Q: What does r²SCAN give for TiO2 (P3121) (-0.5% uniaxial strain along [11-20]) (remark: doubtful)?
A: The hole mass (harmonic mean over directions) is 1.711 m_e.
When unstrained TiO2 (anatase, I41/amd) is measured, the hole mass is 0.8 m_e (298 K).

Q: What does PET-OMat-S (machine-learned potential) give for SnSrS2 (P21/c)?
A: The bulk modulus is 32 GPa.

Task: estimate the PBE result for GaPt6As (P4/mmm).
Answer: formation energy -0.21 eV/atom

Q: What does SevenNet-l3i5+D3(BJ) (machine-learned potential) give for BiAl2PO8 (P222)?
A: The volume is 15.1 Å³/atom.

Task: estimate the PBE result for ZrHfN2F2 (P-4m2).
Answer: formation energy -2.28 eV/atom

Q: What does r²SCAN give for hexagonal AlYO3 (-2.4% uniaxial strain along [1-100], other dimensions held)?
A: The mean distance to the nearest neighbour is 1.913 Å, the shortest distance from Y to its first shell of neighbours is 2.224 Å and the longest distance from Y to its first shell of neighbours is 2.235 Å.

Task: estimate the PBEsol result for BiAuCs2Br6 (P4/mmm) (at 1 GPa).
Answer: change in volume -3.565 %

Task: estimate the PBEsol result for BiFeCaSrO6 (F-43m).
Answer: net magnetic moment 0.29 μB/atom

Q: What does MACE-MPA-0 (machine-learned potential) give for SnInHgO4 (Pmc21)?
A: The formation energy is -1.25 eV/atom.

Task: estimate the LDA result for Zn3HgS2Se2 (Pmm2).
Answer: hole mass (harmonic mean over directions) 0.172 m_e

Task: estimate the PBE+D3(BJ) result for ReVMo2S8 (P-6m2) (+2% biaxial strain in the (0001) plane).
Answer: lattice constant a 3.214 Å, lattice constant c 23.52 Å, density 5.408 g/cm³, mean distance to the nearest neighbour 2.394 Å, shortest distance from S to its first shell of neighbours 2.362 Å and longest distance from S to its first shell of neighbours 2.418 Å

Q: What does PBEsol give for pyrochlore In2Ge2O7?
A: The mean electron effective mass is 0.16 m_e.

Q: What does SevenNet-0+D3(BJ) (machine-learned potential) give for MgS (F-43m) (+1.5% uniaxial strain along [111]) (remark: without LO-TO splitting)?
A: The highest zone-center phonon frequency is 307 cm-1.
Experimentally, unstrained MgS (Fm-3m) has a highest zone-centre phonon of 240 cm⁻¹ (infrared spectroscopy).

Task: estimate the PBE result for Ni3Dy3Mg (Pnma) (remark: 4f levels left out).
Answer: calculated gap between filled and empty bands at the mesh's k-points, which can be wider than the band gap (0 if under 0.1 eV) 0.00 eV

Task: estimate the SCAN result for AuAl (Fd-3m) (remark: without LO-TO splitting).
Answer: highest zone-center phonon frequency 244 cm-1

Q: What does SevenNet-0 (machine-learned potential) give for CuTh2 (I4/mcm)?
A: The volume is 25.6 Å³/atom.
Measurements on it find a volume of 26.00 Å³/atom (diffraction).

Q: What does r²SCAN give for ordered Hf0.5Ti0.5C (R-3m) (-2.25% biaxial strain in the (0001) plane)?
A: The density of states within about 0.2 eV of the Fermi level is 0.127 states/eV per atom and the mean in-plane stress, positive in tension is -13.75 GPa.

Q: What does PBE give for HgPbS2 (P3m1)?
A: The hole mass (harmonic mean over directions) is 0.727 m_e.

Task: estimate the HSE06@PBE result for ordered Cd0.5Zn0.5S (Cm) (-0.5% uniaxial strain along [001]).
Answer: calculated band gap 2.56 eV

Task: estimate the LDA result for ordered InSe0.75S0.25 (P3m1).
Answer: calculated band gap 0.23 eV

Task: estimate the PBE result for Hf2MoMnAl2 (Amm2) (+1% biaxial strain in the (010) plane).
Answer: volume 17.0 Å³/atom

Task: estimate the GFN1-xTB (tight binding) result for SnSiGe2 (P63mc) (+0.8% biaxial strain in the (0001) plane).
Answer: volume 26.0 Å³/atom

Q: What does LDA give for ordered Ge0.5Si0.5C (P-6m2)?
A: The lowest optical phonon at the zone centre (negative if imaginary) is 48.10 cm⁻¹.

Task: estimate the AM05 result for ZnMgSi2N4 (Pc) (at 20 GPa).
Answer: mean electron effective mass 0.40 m_e

Task: estimate the revPBE result for Li2TaNbO6 (R-3) (-0.5% uniaxial strain along [11-20]) (remark: doubtful).
Answer: hole mass (harmonic mean over directions) 1.753 m_e

Q: What does GFN1-xTB (tight binding) give for ordered GaP0.5As0.5 (Pmn21) (+2.4% uniaxial strain along [010])?
A: The volume is 23.5 Å³/atom.

Task: estimate the PBE result for Ag4AsI (I4/mmm).
Answer: volume 23.9 Å³/atom

Q: What does PET-OMat-S (machine-learned potential) give for MnCrO3 (R3)?
A: The lowest optical phonon at the zone centre (negative if imaginary) is 160.0 cm⁻¹.

Q: What does PBEsol give for Pd5Co2Fe (Pm)?
A: The volume is 13.3 Å³/atom.

Q: What does PET-OMAD-S (machine-learned potential) give for ordered Sn0.5Ge0.5Te (Cm) (-1.5% biaxial strain in the (100) plane, other dimensions held)?
A: The energy relative to the unstrained cell is 3.917 meV/atom and the mean in-plane stress, positive in tension is -1.421 GPa.

Task: estimate the PBE+D3(BJ) result for NbS2 (P-3m1).
Answer: density of states within about 0.2 eV of the Fermi level 0.538 states/eV per atom and mean Fermi velocity 4.865 10⁵ m/s

Q: What does PBE+D3(BJ) give for In3GaSe4 (Pm) (-1.2% uniaxial strain along [100])?
A: The volume is 27.9 Å³/atom.